DFT results

Q: What does HSE06 give for Nb3Au (Pm-3n) (+1.5% biaxial strain in the (111) plane)?
A: The calculated band gap is 0.00 eV.
Experimentally, unstrained Nb3Au (Pm-3n) has a band gap of 0 eV (a metal, no gap).

Q: What does evGW0@r²SCAN give for CdMg2S2Se (R3m) (at 8 GPa)?
A: The calculated band gap is 3.41 eV.

Q: What does RS-DDH give for ZnTa2O6 (C2/m) (on the lattice of CdTa2O6)?
A: The calculated band gap is 6.12 eV.
Measurements on unstrained ZnTa2O6 (Pbcn) find a band gap of 4.36 eV.

Q: What does AM05 give for TaNbMo₄ (P3̄m1, trigonal)?
A: The calculated band gap is 0.00 eV.

Q: What does vdW-DF-cx give for NaGeSb (P6₃mc, hexagonal) (remark: doubtful: the gap is so narrow that the bands may be crossed or inverted)?
A: The calculated band gap is 0.05 eV.

Q: What does TPSSh give for magnesium boronitride (P4/mmm, tetragonal) (+2% biaxial strain in the (001) plane, other dimensions held)?
A: The calculated band gap is 0.77 eV.

Task: estimate the HSE06 result for Al₃SbTe₂ (C2/m, monoclinic).
Answer: calculated band gap 0.00 eV

Task: estimate the HSE06 result for Mg₂Y₆Ga₃Si (I4mm, tetragonal) (-2.4% biaxial strain in the (001) plane, other dimensions held).
Answer: calculated band gap 0.00 eV